In experiments on MgO (Fm-3m), the electronic permittivity is 2.95 (rocksalt, single crystal, 295 K, infrared reflectance). At the revPBE+D3 level, B1 magnesium oxide shows an electronic permittivity of 3.17.

Experimentally, CsBa2SnS4Cl (P21/c) has a volume of 30.44 Å³/atom (153 K, diffraction). At the AM05 level, CsBa2SnS4Cl (P2_1/c) shows a volume of 31.0 Å³ per atom.

Measurements on Er (P63/mmc) find a bulk modulus of 41.1 GPa (298 K, isothermal). At the vdW-DF-cx level, Er (P63/mmc) shows a bulk modulus of 46 GPa.

At the B3LYP level, NaLuS2 (sodium lutetium sulfide) (R-3m) shows a calculated least direct gap of 4.80 eV.

At the r2SCAN+rVV10 level, U3Si (I4/mcm) shows a net magnetic moment of 0.38 μB per atom.

In the lab, KI (Fm-3m) shows a highest zone-centre phonon of 101 cm⁻¹ (film, far-infrared transmission). According to r2SCAN+D3, NaCl-type potassium iodide (remark: without LO-TO splitting) has a highest zone-center phonon frequency of 108 cm⁻¹.

Experiment gives BaTi5O11 (P21/c) a volume of 11.77 Å³/atom (diffraction). According to HSEsol, BaTi5O11 (barium pentatitanate) (P2_1/c) has a volume of 11.5 Å³ per atom.

Experimentally, IrAs3 (Im-3) has a bulk modulus of 150 GPa (skutterudite). According to PET-OMat, Reuss's bound at 300 K, on a structure that the potential relaxed and DFT didn't, IrAs3 (iridium triarsenide) (Im-3) has a bulk modulus of 117 GPa.

Measurements on Sb2O3 (Fd-3m) find a = 11.152 Å (senarmontite, cubic, 299 K). At the r2SCAN+rVV10 level, Sb2O3 (antimony(III) oxide) (Fd-3m) shows a lattice constant a of 11.096 Å.

According to r2SCAN+rVV10, CsCu2I3 (Cmcm) has a formation energy of -0.73 eV per atom.

According to RPA, ZrIr (Pm-3m) (on the r2SCAN structure) has a cohesive energy of 7.42 eV per atom.

Measurements on CdSe (P63mc) find a bulk modulus of 53 GPa. According to LDA, wurtzite cadmium selenide (P6_3mc) has a bulk modulus of 58 GPa.

At the G0W0 and the Bethe-Salpeter equation, for the lowest exciton, which may be dark or indirect level, Cs2AgVS4 (Fddd) (on the r2SCAN+rVV10 structure) (remark: estimated for the indirect exciton, with the direct one at 1.82 eV) shows a calculated optical gap of 1.66 eV.

At the vdW-DF-cx level, kagome metal CsTi3Bi5 shows an elastic constant C33 of 26.1 GPa, an elastic constant C44 of 13.3 GPa and an elastic constant C66 of 26.5 GPa.

According to optB86b-vdW, AlBr3 (aluminum tribromide) (P2_1/c) has a calculated least direct gap of 3.79 eV.

At the HSEsol level, Ba2CoWO6 (Fm-3m) (remark: of the electrons alone, at long wavelengths) shows a refractive index of 2.15 and a birefringence of 0.000.

As measured, Ta5Ge3 (I4/mcm) has a = 6.6, c = 12.01 Å (α, tetragonal). According to SCAN, Ta5Ge3 (I4/mcm) has a lattice constant a of 6.598 Å and a lattice constant c of 11.880 Å.

In the lab, Li2O (Fm-3m) shows a band gap of 8.0 eV. At the PBE level, antifluorite lithium oxide shows a calculated band gap of 4.98 eV.

Experiment gives Zn2MoO4(TeO3) (P21) a volume of 14.14 Å³/atom (293 K, diffraction). According to MS2, Zn2MoO4(TeO3) (P21) has a volume of 14.1 Å³ per atom.

According to PBE+D3, orthorhombic iodine has an electronic permittivity of 15.1.

According to optB88-vdW, spinel zinc chromite has an elastic constant C33 of 256 GPa, an elastic constant C44 of 74.3 GPa and an elastic constant C66 of 74.3 GPa.

In the lab, GeTe (R3m) shows a = 4.16, c = 10.677 Å (powder XRD). According to vdW-DF3-opt2, alpha-germanium telluride (R3m) has a lattice constant a of 4.205 Å and a lattice constant c of 10.734 Å.

When Fe3Si (Fm-3m) is measured, the saturation moment per atom is 1.15 μB (D0_3, polycrystal, 300 K, MPMS magnetometry). At the vdW-DF3-opt2 level, Fe3Si (triiron silicide) (Fm-3m) shows a net magnetic moment of 1.22 μB per atom.

According to optB86b-vdW, MnB4 (manganese tetraboride) (P2_1/c) has a net magnetic moment of 0.00 μB per atom.